DFT results

Q: What does SOGGA give for In3Ag4 [I4/mmm]?
A: The volume per atom is 19 Å³/atom.

Q: What does EAM (force field) give for Al3CuCo3 [R3m] (+3% uniaxial strain along [0001]) (remark: doubtful: it relaxed to a cell whose proportions differ from the given one's by over 8%)?
A: The volume per atom is 14 Å³/atom.

Task: estimate the r2SCAN meta-GGA result for Mg3MoN3 [Cmcm].
Answer: volume per atom 11 Å³/atom

Task: estimate the PET-OMat-S (machine-learned potential) result for zinc-blende CdS [F-43m].
Answer: volume per atom 26 Å³/atom
In the lab, it shows a volume of 24.81 Å³/atom (diffraction).

Task: estimate the r2SCAN meta-GGA result for LaY2Lu3O9 [Cm].
Answer: volume per atom 14 Å³/atom

Q: What does vdW-DF3-opt2 give for AgKF2 [Pmma]?
A: The volume per atom is 16 Å³/atom.

Q: What does r2SCAN meta-GGA give for Zr3Hf2N4 [P-3m1] (at 6 GPa)?
A: The volume per atom is 13 Å³/atom.

Q: What does MACE-MPA-0 (machine-learned potential) give for Bi2Rb6SC4O16 [Fd-3]?
A: The volume per atom is 18 Å³/atom.

Q: What does SevenNet-0 (machine-learned potential) give for Mg4RbSb3 [P4/mmm]?
A: The volume per atom is 32 Å³/atom.

Q: What does SevenNet-l3i5 (machine-learned potential) give for HgZn2SSe2 [Cmc21]?
A: The volume per atom is 25 Å³/atom.

Q: What does DFT-LDA give for Sn3NbSSe7 [P3m1]?
A: The volume per atom is 23 Å³/atom.

Task: estimate the PET-OMat-S (machine-learned potential) result for AlNiRh [P3m1].
Answer: volume per atom 13 Å³/atom

Q: What does GFN1-xTB (tight binding) give for AlB3N4 [Imm2] (remark: doubtful: it relaxed to a cell whose proportions differ from the given one's by over 8%)?
A: The volume per atom is 12 Å³/atom.

Q: What does HSE06+D3(BJ) give for C20H8S2 [P21/c] (at 3 GPa)?
A: The volume per atom is 9 Å³/atom.
As measured, C20H8S2 (P21/c) at ambient pressure has a volume of 10.75 Å³/atom (173 K, diffraction).

Q: What does optB86b-vdW give for MgGeSi2N4 [I-4]?
A: The volume per atom is 12 Å³/atom.

Q: What does r2SCAN meta-GGA give for Ge6SiO8 [F-43m]?
A: The volume per atom is 16 Å³/atom.

Task: estimate the HSE06 hybrid DFT result for Ba3Al2In4 [C2/m] (at 6 GPa).
Answer: volume per atom 28 Å³/atom

Q: What does DFT (PBEsol) give for Ga2Cr5C3 [R-3m] (at 4 GPa)?
A: The volume per atom is 10 Å³/atom.

Task: estimate the DFT (PBEsol) result for Sn2SrRb2S4 [C2/m] (+2% biaxial strain in the (001) plane).
Answer: volume per atom 30 Å³/atom

Task: estimate the DFT (PBEsol) result for VNiSi [Pnma].
Answer: volume per atom 12 Å³/atom

Q: What does DFT (PBEsol) give for BiTiSrNaO6 [F-43m]?
A: The volume per atom is 13 Å³/atom.

Task: estimate the optB88-vdW result for AlTa3 [P4/mmm].
Answer: volume per atom 18 Å³/atom

Task: estimate the DFT (PBEsol) result for Pb4Ti5 [I4/mmm].
Answer: volume per atom 20 Å³/atom

Task: estimate the SevenNet-l3i5 (machine-learned potential) result for Cu2PdF5 [C2/m].
Answer: volume per atom 15 Å³/atom